| Formula | Symmetry | Case | Theory | Mean atomic volume [Å^3/atom] | experiment |
|---|---|---|---|---|---|
| Sn2Pb9Si | P3m1 | - | HSE06 | 38.6 | - |
| cubic GaAs | - | +1% isotropic strain within the (110) plane | PBEsol+D3 | 23.0 | unstrained GaAs (F-43m): volume = 22.59 Å³/atom (diffraction) |
| Gd3ScC | Pm-3m | - | MACE-MPA-0 (machine-learned potential) | 25.4 | - |
| hexagonal Zn3Cu2Y | P6/mmm, #191 | - | LDA | 14.8 | - |
| tetragonal CdEu4Ba | P4/mmm, #123 | - | PET-OMat-S (machine-learned potential) | 42.8 | - |
| monoclinic PbAl2HgCl4 | C2/m, #12 | - | r2SCAN | 26.3 | - |
| TiNb2Mo5 | I4/mmm | - | PET-OMAD-S (machine-learned potential) | 15.8 | - |
| tetragonal GaSr2Ba | P4mm, #99 | - | PBEsol | 41.2 | - |
| LiNbO3-type TiZnO3 | R3c, #161 | - | rigid-ion Morse (force field) | 10.1 | - |
| NiPt2Fe | P4/mmm | - | r2SCAN+rVV10 | 13.4 | - |
| monoclinic ZrHfS3Se | Pm, #6 | [001] axis strained uniaxially by +2% | r2SCAN+D3(BJ) | 23.6 | - |
| monoclinic CuGe2Sb2As | Cm, #8 | - | HSEsol | 24.9 | - |
| rhombohedral Ru2Mo3Cr | R-3m, #166 | -2.4% isotropic strain within the (11-20) plane | HISS | 13.9 | - |
| hexagonal BiAgPb | P6_3mc, #186 | - | PBEsol | 27.2 | - |
| orthorhombic ZnIr2La2 | Immm, #71 | - | PBEsol | 21.3 | - |
| K3P | P63/mmc | - | r2SCAN | 35.0 | - |
| orthorhombic RuTi5 | Cmmm, #65 | [100] axis strained uniaxially by +2% | r2SCAN | 16.4 | - |
| tetragonal Lu2Ba3O7 | I4/mmm, #139 | 3 GPa | PBEsol | 15.9 | - |
| hawleyite (CdS) | - | - | PBEsol+D3 | 24.4 | volume = 24.81 Å³/atom (diffraction) |
| orthorhombic TiSe2 | Pbcn, #60 | - | PBEsol | 21.0 | TiSe2 (P-3m1): volume = 21.60 Å³/atom (diffraction) |
| tetragonal Ga3AgP2Se2 | P-4m2, #115 | - | PET-OMAD-S (machine-learned potential) | 22.1 | - |
| Al2Ga2PAs3 | Pmm2 | - | r2SCAN | 22.2 | - |
| tetragonal LiCa2SrBa | P4/mmm, #123 | - | PBEsol | 45.2 | - |
| rock-salt TaC | Fm-3m | +1.5% uniaxial strain along [110] | r2SCAN+SOC | 11.2 | unstrained TaC (Fm-3m): volume = 11.04 Å³/atom (diffraction) |